Compound, Space group, Case, Functional, Remark, Result, measured
SnSi5C6, P3m1, -3% uniaxial strain along [11-20], SevenNet-l3i5 (machine-learned potential), -, average volume per atom 11.3 Å³ per atom, -
intermetallic NiPt, "P3m1, no. 156", "+1.6% biaxial strain in the (11-20) plane, other dimensions held", MEAM (force field), -, E(ε) − E(0) 10.12 meV atom⁻¹; direction-averaged in-plane stress σ_ip (positive for tension) 7.319 GPa, -
Ni2PAs, Amm2, "+4.5% uniaxial strain along [010], other dimensions held", DFT-PBEsol, -, electronic density of states near the Fermi level (within about 0.4 eV) 0.586 states/eV per atom; E(ε) − E(0) 18.52 meV atom⁻¹; uniaxial normal stress (compression negative) 9.869 GPa, -
strontium calcium molybdenum oxide (Sr2CaMoO6), "I4/m, no. 87", -, DFT-PBEsol, -, wavenumber of the lowest-lying optical phonon at the Brillouin zone centre (negative if imaginary) -84.62 cm-1; average high-frequency dielectric constant 4.813; directionally averaged long-wavelength refractive index 2.194; birefringence (n_e − n_o) 0.008, -
VNbN2, P4/mmm, -, DFT-PBE, -, electronic density of states near the Fermi level (within about 0.2 eV) 0.719 states/eV per atom; average Fermi velocity 4.478 10⁵ m/s; spin polarisation in the vicinity of the Fermi level 28.40 %; maximum local spin moment 0.873 μ_B, -
zinc selenide (ZnSe), -, -3% biaxial strain in the (001) plane, DFT-PBE, without LO-TO splitting, highest phonon wavenumber at q = 0 (without LO–TO splitting) 207 cm-1, "unstrained ZnSe (zinc blende, F-43m): highest zone-centre phonon 205 cm⁻¹ (powder, 300 K, Raman scattering)"
BaCaHf2O6, P4/mmm, -, HSE06@PBE, -, calculated electronic band gap 5.44 eV, -
RuFeCTe, "Pmn21, no. 31", -, DFT-PBEsol, not the ground state, average volume per atom 14.7 Å³ per atom, -
ordered InP0.5Sb0.5, "R3m, no. 160", -1% biaxial strain in the (0001) plane, DFT-PBE, -, lattice parameter a 4.405 angstrom; lattice constant c 22.04 angstrom; density 5.144 g/cm^3; average nearest-neighbor distance ⟨d_NN⟩ 2.649 angstrom; shortest Sb–neighbor distance in the first coordination shell 2.783 angstrom; largest Sb–ligand distance in the first coordination shell 2.864 angstrom, -
HfZrMo2Si2, Pmc21, +0.8% biaxial strain in the (001) plane, PET-OMat-S (machine-learned potential), -, average volume per atom 17.0 Å³ per atom, -
intermetallic AuCuSn8, "C222, no. 21", "+2% uniaxial strain along [100], other dimensions held", DFT-PBEsol, -, E(ε) − E(0) 2.628 meV atom⁻¹; uniaxial normal stress (compression negative) 1.871 GPa, -
Eu3GaO, Pm-3m, +1.5% uniaxial strain along [111], SevenNet-0 (machine-learned potential), -, average volume per atom 24.6 Å³ per atom, -
zinc-blende Sn0.5Ge0.5, -, +3% biaxial strain in the (001) plane, PET-OMAD-S (machine-learned potential), -, average volume per atom 29.3 Å³ per atom, -
beta-Sn3N4, -, +1% biaxial strain in the (11-20) plane, DFT-PBE, -, E(ε) − E(0) 1.647 meV atom⁻¹; direction-averaged in-plane stress σ_ip (positive for tension) 1.601 GPa, -
ordered Sn0.5Ge0.5O2, "I-4m2, no. 119", "+2.4% uniaxial strain along [001], other dimensions held", GW (G₀W₀@PBE), -, calculated lowest direct band-gap energy E_dir 2.650 eV, -
lithium silver zinc silicide (Li4Ag2ZnSi), "R3m, no. 160", -, MACE-MPA-0 (machine-learned potential), -, wavenumber of the lowest-lying optical phonon at the Brillouin zone centre (negative if imaginary) 66.21 cm-1, -
ordered In0.5Ga0.5N, "Cm, no. 8", "-1.5% uniaxial strain along [010], other dimensions held", GFN1-xTB (tight binding), -, E(ε) − E(0) 1.452 meV atom⁻¹; uniaxial normal stress (compression negative) -2.130 GPa, -
GaAl5P3As3, "P3m1, no. 156", -, r²SCANh, -, calculated lowest direct band-gap energy E_dir 2.516 eV, -
ZrS2, -, "sheet, +0.75% biaxial strain in its plane", HSEsol, -, calculated lowest direct band-gap energy E_dir 2.575 eV, -
FeCoSn2, P6/mmm, +2.4% biaxial strain in the (0001) plane, DFT-PBE, -, lattice parameter a 5.413 angstrom; lattice constant c 8.615 angstrom; density 8.026 g/cm^3; average nearest-neighbor distance ⟨d_NN⟩ 2.647 angstrom; shortest Fe–neighbor distance in the first coordination shell 2.706 angstrom; largest Fe–ligand distance in the first coordination shell 2.717 angstrom, -
intermetallic ZrCd3, "I4/mmm, no. 139", -, PET-OMAD-S (machine-learned potential), -, enthalpy of formation -0.10 eV/atom, -
ordered Ga0.5Al0.5P, "Ima2, no. 46", -, DFT-PBEsol, -, lattice parameter a 7.715 angstrom; b lattice parameter 7.715 angstrom; lattice constant c 10.91 angstrom; density 3.245 g/cm^3; average nearest-neighbor distance ⟨d_NN⟩ 2.361 angstrom, -
Sc4AlGaN6, C2/m, -, PET-OMat-S (machine-learned potential), -, average volume per atom 10.8 Å³ per atom, -
Zn3PAs, "Cmme, no. 67", at 4 GPa, DFT-PBEsol, -, average volume per atom 17.9 Å³ per atom, -